Simulation summary

| Compound | Space group | System | lab value | Theory | Remark | Result |
|---|---|---|---|---|---|---|
| As₂Cl₂PtTa | Pm | - | - | PBE+D3(BJ) | - | average Cl-site bond length (first coordination sphere) 2.618 Å |
| Ba₃Mg₂Sb₁₀Ta₃ | Amm2 | - | - | PBE | - | average DOS within approximately ±0.4 eV of the Fermi level 0.661 states/eV per atom |
| Ba₂O₆SnTi | P4/mmm | under biaxial strain of -1% in the (110) plane | - | PBE | - | E_strain 3.017 meV/atom; direction-averaged in-plane stress σip (positive for tension) -3.293 GPa |
| Fe₃Ni₄Pd₂Pt₃ | Pmm2 | - | - | PBE | - | maximum first-shell bond length around iron 2.774 Å |
| AgCrAs2O7 | C2 | - | - | PBE+U | - | average volume per atom 13 Å3/atom |
| Co₂Cu | P-3m1 | - | - | PBEsol | - | ΔHf 0.1 eV per atom |
| NiSiV | F-43m | under biaxial strain of +4.5% in the (111) plane | - | LDA | - | net spin moment 0.3 μB/atom |
| Cd2Mn3O8 | C2/m | +1.5% biaxial strain in the (010) plane | unstrained Cd2Mn3O8 (C2/m): volume = 11.22 Å³/atom (diffraction) | LDA | - | average volume per atom 11 Å3/atom |
| BiLi₂NbS₆ | R-3 | - | - | SevenNet-l3i5 (machine-learned potential) | - | elastic constant C44 17.86 GPa |
| GeSi₇ | Pmm2 | [100], [010] shear strain component = +4.5% | - | PBE | doubtful: the gap is so narrow that the bands may be inverted | me* 0.27 mₑ |
| CuIn₂Ni₃ | P-6m2 | - | - | SevenNet-l3i5 (machine-learned potential) | - | average volume per atom 16 Å3/atom |
| TiNbS3Se | P3m1 | - | - | r2SCAN+rVV10 | doubtful: it includes the strain energy of another functional's geometry | ΔHf -1.2 eV per atom |
| In2AlAs3 | P3m1 | - | - | r2SCAN | - | Debye temperature from elastic wave velocities 286.6 K |
| MnS₂Zn | Cm | under biaxial strain of +0.5% in the (001) plane | - | HSE06 | - | calculated band gap 3.0 eV |
| Br₂Ca₂CuO₂ | - | sheet, biaxial strain ε∥ = +2.4% | - | PET-OMAD-S (machine-learned potential) | without LO-TO splitting | ω_max(Γ) 543 cm-1 |
| KLiO₆Ta₂ | R32 | - | - | PBE | doubtful: it includes the strain energy of another functional's geometry | ΔHf -2.6 eV per atom |
| HfO₈SiZr₂ | C2/m | uniaxial [100] strain of -3% | - | PBEsol | - | average electronic part of the relative permittivity 4.857; mean long-wavelength refractive index 2.204; frequency of the lowest Γ-point optical mode (negative values denote imaginary frequencies) 15.48 cm-1 |
| CoFe₃MnPd₃ | P-4m2 | - | - | r2SCAN | - | average DOS within approximately ±0.2 eV of the Fermi level 0.507 states/eV per atom; spin polarization P close to the Fermi level -49.59 %; largest atomic spin magnetic moment 3.930 μB |
| Zr2N2O | I4/mmm | - | - | PBEsol | - | average volume per atom 18 Å3/atom |
| Zr2CoCu | Pm | +0.75% uniaxial strain along [001] | - | PBEsol | - | average volume per atom 16 Å3/atom |
| GeSi₂ | P3m1 | (11-20) biaxial strain, ε∥ = -2.4%, ε⊥ = 0 | - | mBJ | - | calculated lowest direct bandgap 1.843 eV |
| Cd₄Se₃Te₃Zn₂ | Cm | uniaxial [010] strain of -3.6% | - | HSE06@PBE | - | calculated band gap 1.0 eV |
| tungsten disulfide | P6₃/mmc | under biaxial strain of +4.5% in the (0001) plane | - | PBE+D3(BJ) | - | E_strain 60.40 meV/atom; direction-averaged in-plane stress σip (positive for tension) 11.59 GPa |
| NbRu₂Ti | Fm-3m | - | - | LDA | - | mean carrier speed at the Fermi energy 3.392 10⁵ m/s |